compound & space group & system & theory & remark & volume per atom [Å³/atom] & lab value \\
\hline
tetragonal Pb2SnCGe2 & No. 119 & - & DFT (PBEsol) & - & 26.0 & - \\
tetragonal NiPt2Fe & No. 123 & -1% uniaxial strain parallel to [001] & SevenNet-0 (machine-learned potential) & - & 13.5 & - \\
monoclinic Al2InN3 & No. 8 & - & DFT (PBEsol) & - & 12.0 & - \\
tetragonal barium titanium oxide & - & - & DFT (LDA) & - & 12.4 & volume 12.81 Å³/atom (298 K, diffraction) \\
orthorhombic ZnCdSeTe & No. 25 & - & DFT (LDA) & - & 24.8 & - \\
Ni8GeSi3 & Imm2 & at 6 GPa & DFT (PBEsol) & - & 10.6 & - \\
Ti5CoSb2 & I4/mcm & -1.5% biaxial strain in the (100) plane & PET-OMAD-S (machine-learned potential) & - & 16.4 & - \\
hexagonal Fe2Se3O9 & No. 176 & -1.5% uniaxial strain parallel to [0001] & DFT (PBEsol) & not the ground state & 14.0 & unstrained Fe2Se3O9 (P63/m): volume 14.04 Å³/atom (293 K, diffraction) \\
WC-type tantalum mononitride & - & - & SevenNet-l3i5 (machine-learned potential) & - & 11.0 & volume 10.78 Å³/atom (diffraction) \\
rhombohedral ordered Ge0.25Si0.75 & No. 160 & biaxial ε_∥ = +3%, (0001) plane & PET-MAD-S 1.6 (machine-learned potential) & - & 21.7 & - \\
c-boron monophosphide & - & - & PBEsol+D3 & - & 11.6 & volume 11.68 Å³/atom (diffraction) \\
monoclinic Cd3SSe2 & No. 9 & - & Stillinger-Weber (force field) & - & 26.7 & - \\
orthorhombic Si2GeO6 & No. 21 & biaxial ε_∥ = +1%, (010) plane & rigid-ion Morse (force field) & - & 15.0 & - \\
monoclinic CuVBr2F & No. 10 & - & DFT (PBEsol) & - & 19.1 & - \\
monoclinic Mn3Li3SbO8 & No. 12 & - & DFT (PBEsol) & - & 10.4 & - \\
trigonal GaIn2SeS3 & No. 156 & P = 4.5 GPa & PBE+D3 & - & 22.9 & - \\